{"formula": "rhombohedral La₂MgSiO₆", "sg": "R-3, no. 148", "xc": "DFT (LDA)", "effective mass of electrons [m_e]": 0.85}
{"formula": "Ga2Al2PSb3", "sg": "C2", "case": "on the lattice of Ga2Al2AsSb3", "xc": "DFT-PBEsol", "Debye temperature from elastic wave velocities [K]": 296.8}
{"formula": "hexagonal V₂Sc", "sg": "P6/mmm, no. 191", "case": "+2% biaxial strain in the (0001) plane", "xc": "WC", "electronic DOS in a window of about ±0.2 eV centered on the Fermi energy [states/eV per atom]": 1.057, "mean magnitude of the group velocity on the Fermi surface [10⁵ m/s]": 2.643}
{"formula": "HRhS2", "sg": "Pmn21", "case": "-0.8% biaxial strain in the (010) plane", "xc": "rev-vdW-DF2", "energy relative to the unstrained structure [meV/atom]": 1.127, "mean in-plane stress σ_∥ (positive = tensile) [GPa]": -1.410}
{"formula": "orthorhombic Co₂FeTi₂", "sg": "Immm, no. 71", "case": "+2% uniaxial strain along [001]", "xc": "DFT-PBEsol", "total magnetic moment per atom [μ_B/atom]": 0.3}
{"formula": "rhombohedral AuMgCl₃", "sg": "R-3, no. 148", "xc": "B3LYP", "computed minimum direct band gap [eV]": 4.044}
{"formula": "rhombohedral IrFe₆Si", "sg": "R-3m, no. 166", "case": "on the lattice of Fe6IrGa", "xc": "DFT (r2SCAN)", "transverse wave speed c_T in a polycrystalline solid [km s⁻¹]": 2.481, "Debye temperature from elastic wave velocities [K]": 357.2}
{"formula": "tetragonal CdKCl₂Br", "sg": "P4/mmm, no. 123", "xc": "DFT-PBEsol", "volume [Å^3/atom]": 29}
{"formula": "P2S3", "sg": "Pnma", "xc": "PET-OMat-S+D3(BJ) (machine-learned potential)", "volume [Å^3/atom]": 20}
{"formula": "orthorhombic Al₅Ru₆Ti", "sg": "Cmmm, no. 65", "xc": "DFT (r2SCAN)", "electronic DOS in a window of about ±0.4 eV centered on the Fermi energy [states/eV per atom]": 0.705}
{"formula": "monoclinic Cu₃RuCa₂O₆", "sg": "C2/m, no. 12", "xc": "DFT (r2SCAN)", "largest local spin magnetic moment μ_spin [μ_B]": 2.002}
{"formula": "cubic diindium monoxide (In₂O)", "sg": "Fd-3m, no. 227", "xc": "WC", "computed band gap [eV]": 0.5}
{"formula": "orthorhombic RhTa₅", "sg": "Cmmm, no. 65", "case": "+1% uniaxial strain along [100]", "xc": "BEEF-vdW", "volume [Å^3/atom]": 18}
{"formula": "rhombohedral tetraaluminium tricarbide", "sg": "R-3m, no. 166", "xc": "PET-OMAD-S (machine-learned potential)", "volume [Å^3/atom]": 11, "experiment": "volume = 11.42 Å³/atom (diffraction)"}
{"formula": "hexagonal Ir₂Nb", "sg": "P6/mmm, no. 191", "xc": "TPSS", "electronic DOS in a window of about ±0.2 eV centered on the Fermi energy [states/eV per atom]": 1.113, "mean magnitude of the group velocity on the Fermi surface [10⁵ m/s]": 4.668}
{"formula": "monoclinic Zr₃HfSe₁₂", "sg": "Cm, no. 8", "case": "+1.5% uniaxial strain along [010]", "xc": "rVV10", "energy relative to the unstrained structure [meV/atom]": 1.869, "σ (uniaxial, tension positive) [GPa]": 1.597}
{"formula": "trigonal In₃Se₂S", "sg": "P3m1, no. 156", "xc": "r2SCAN+D3(BJ)", "E_form [eV/atom]": -0.7}
{"formula": "kesterite CZSiS", "xc": "DFT-PBEsol", "stiffness matrix element C13 [GPa]": 76.10, "stiffness matrix element C33 [GPa]": 123.4, "stiffness matrix element C44 [GPa]": 51.52, "Voigt-Reuss-Hill Poisson ratio ν_VRH": 0.317, "longitudinal acoustic velocity (polycrystalline average) [km s⁻¹]": 5.870, "transverse wave speed c_T in a polycrystalline solid [km s⁻¹]": 3.041}
{"formula": "tetragonal TiCdRb₂O₄", "sg": "I-4, no. 82", "xc": "DFT (LDA)", "E_form [eV/atom]": -2.3}
{"formula": "tetragonal Ag₃Ni₂", "sg": "I4/mmm, no. 139", "xc": "AM05+SOC", "total magnetic moment per atom [μ_B/atom]": 0.2}
{"formula": "rhombohedral RhNaF₆", "sg": "R-3, no. 148", "xc": "AM05", "remark": "doubtful: the cells may be in different spin or electronic states, so their differences needn't come from the stated change", "electronic DOS in a window of about ±0.2 eV centered on the Fermi energy [states/eV per atom]": 0.850}
{"formula": "α-cristobalite SiO2", "sg": "P41212", "xc": "rev-vdW-DF2", "lowest optical-branch frequency at the BZ center (negative for an imaginary mode) [cm⁻¹]": 74.34}
{"formula": "monoclinic C₇H₅BrO₂", "sg": "P2₁, no. 4", "xc": "DFT (LDA)", "effective mass of electrons [m_e]": 4.22}
{"formula": "Mg4As2N", "sg": "I4/mmm", "xc": "DFT-PBEsol", "K_0 [GPa]": 78}